Computed values

DFT-PBEsol run on Al1 As4 B1 In2 in Amm2, orthorhombic, at p = 2 GPa finished: theoretical electronic band gap = 0.00 eV
DFT (r2SCAN) run on ordered Cd0.75Zn0.25O in R3m, rhombohedral finished: theoretical electronic band gap = 0.17 eV; vs experimental value: Cd0.75Zn0.25O (alloy, Fm-3m): optical gap = 2.8 eV
HSE06+D3 run on InGa3Te3Se in P3m1 finished: theoretical electronic band gap = 1.20 eV
r2SCAN-L run on C2 Ge1 In1 Sc4 in P-6m2, hexagonal finished: theoretical electronic band gap = 0.00 eV
HISS run on Al4 Ga1 P1 Sb4 in R3m, rhombohedral finished: theoretical electronic band gap = 1.17 eV
PBEsol+DMFT run on Ca1 Li1 Ni2 Zn2 in P-3m1, trigonal finished: theoretical electronic band gap = 0.00 eV
r2SCANh+SOC run on Hg1 S3 Te1 Zn3 in R3m, rhombohedral, +0.8% uniaxial deformation along [1-100] (remark: doubtful: the k-points may have missed a band edge, or a crossing of bands) finished: theoretical electronic band gap = 0.15 eV
evGW@r2SCAN run on Br1 Cl2 K1 in P6_3/mmc, hexagonal finished: theoretical electronic band gap = 6.74 eV
MS-PBEl run on ruthenium, -1% uniaxial deformation along [1-100] finished: theoretical electronic band gap = 0.00 eV; vs experimental value: unstrained Ru (hexagonal, P63/mmc): band gap = 0 eV (a metal, no gap)
HSE12 run on Pb1 Si3 Sn6 in R3m, rhombohedral finished: theoretical electronic band gap = 0.00 eV
hybrid DFT (HSE06) run on ordered Na0.5K0.5Br in Fm-3m, cubic finished: theoretical electronic band gap = 4.40 eV
hybrid DFT (HSE06) run on Bi1 In1 O2 Sc1 in I4mm, tetragonal, under biaxial strain of -1.2% in the (001) plane finished: theoretical electronic band gap = 0.00 eV